Calculated properties

Calculations on intermetallic PdCoPt3Ni3 (space group Pmm2, #25) with PET-OMat-S (machine-learned potential) yield a lowest zone-center optical phonon frequency (negative if imaginary) of 82.12 cm⁻¹.

Experiment gives AuAl2 (Fm-3m) a volume of 18.00 Å³/atom (diffraction). With GGA-PBE, we obtain for purple plague (AuAl2) (space group Fm-3m) a volume of 18.5 Å³ per atom.

Calculations on sodium nickel cobalt arsenide (Na2NiCoAs2) (space group P-4m2, #115) ((110) in-plane biaxial strain of -0.75%) with GGA-PBE yield a lattice parameter a of 3.955 Å, a c-axis length of 6.859 Å, a mass per unit volume of 4.851 g cm⁻³, a mean NN distance of 2.578 Å, a shortest Ni nearest-neighbour distance of 2.380 Å and a maximum first-shell bond length around nickel of 2.380 Å.

With GGA-PBE, we obtain for a free-standing 2D crystal of SnTi2TeS2Se3 (remark: doubtful) an E_vac − EF of 5.53 eV.

Calculations on Cs2Sn2Cl3Br3 (space group P-4m2, #115) with PET-OMAD-S (machine-learned potential) yield a formation energy from the elements of -1.40 eV per atom.

With vdW-DF-C09, we obtain for barium lanthanum tantalum oxide (Ba2LaTaO6) (space group R-3, #148) a volume of 15.9 Å³ per atom.

With PBEsol+D3(BJ), we obtain for zinc tin oxide (ZnSnO2) (space group P4mm, #99) a CBM effective mass of 0.33 m_e.

With r²SCAN, we obtain for MoP (space group P-6m2) a N(E) within ~0.2 eV of EF of 0.380 states/eV per atom and an average vF of 6.287 10⁵ m/s.

With LDA, we obtain for bismuth telluride (Bi2Te3) (space group R-3m, #166) ((0001) in-plane biaxial strain of -1.6%) a lowest zone-center optical phonon frequency (negative if imaginary) of 43.46 cm⁻¹.

With GGA-PBE, we obtain for tin zinc telluride (SnZnTe2) (space group R-3m, #166) a lattice parameter a of 4.294 Å, a c-axis length of 21.11 Å, a mass per unit volume of 6.492 g cm⁻³ and a mean NN distance of 2.989 Å.

Calculations on titanium tantalum vanadium sulfide (Ti2TaVS8) (space group Cmm2, #35) ((100) in-plane biaxial strain of +1%) with GGA-PBEsol yield a N(E) within ~0.4 eV of EF of 0.474 states/eV per atom, a DOS spin polarization near EF of 32.99 %, a largest single-site spin moment (m_max) of 0.965 μB, a strain energy per atom of 2.341 meV per atom and an average in-plane normal stress (+ tensile, − compressive) of 2.120 GPa.

With HSEsol, we obtain for a free-standing 2D crystal of tin sulfide (SnS2) a calculated direct band gap of 2.591 eV.

Calculations on intermetallic RhPt2Pd2Au3 (space group P2/m, #10) ((001) in-plane biaxial strain of -2%) with GGA-PBE (remark: doubtful) yield a N(E) within ~0.2 eV of EF of 1.273 states/eV per atom and a largest single-site spin moment (m_max) of 0.001 μB.

In experiments on unstrained Ag (P63/mmc), the volume is 17.81 Å³/atom (diffraction). With rVV10, we obtain for hcp Ag (space group P63/mmc) (+1.5% biaxial strain in the (11-20) plane) a volume of 18.5 Å³ per atom.

With r²SCAN, we obtain for Hf2CN (space group P4/mmm, #123) a formation energy from the elements of -1.58 eV per atom.

Calculations on CSi3 (space group P-4m2) (at 6 GPa) with GGA-PBE yield a volume strain εV of -4.353 %.

With vdW-DF-cx, we obtain for scandium indium aluminum nitride (ScIn2AlN4) (space group Cmmm, #65) (remark: doubtful) a reciprocal of the direction-averaged inverse hole effective mass of 0.601 m_e.

With r²SCAN, we obtain for hafnium platinum sulfide (HfPtS4) (space group P2/m, #10) a reciprocal of the direction-averaged inverse hole effective mass of 0.601 m_e.

With r²SCAN, we obtain for TaNbC2 (space group P-6) (on the lattice of TaNbN2) a N(E) within ~0.4 eV of EF of 0.473 states/eV per atom.

With HSE06@PBE, we obtain for zirconium platinum sulfide (ZrPtS4) (space group C2/m, #12) a calculated E_gap of 1.61 eV.

Calculations on cadmium platinum fluoride (CdPtF6) (space group R-3m, #166) with SevenNet-0 (machine-learned potential) yield a formation energy from the elements of -1.56 eV per atom.

With SevenNet-0 (machine-learned potential), we obtain for barium calcium titanium oxide (Ba2CaTi3O9) (space group P4/mmm, #123) ((001) in-plane biaxial strain of +1%) a strain energy per atom of 2.500 meV per atom and an average in-plane normal stress (+ tensile, − compressive) of 3.102 GPa.

With vdW-DF2, we obtain for CaF2-type CoSi2 ((001) biaxial strain, ε∥ = +1.6%, ε⊥ = 0) a lowest zone-center optical phonon frequency (negative if imaginary) of 253.3 cm⁻¹.

With PBE0, we obtain for GeSi3 (space group P-4m2, #115) a calculated direct band gap of 2.156 eV.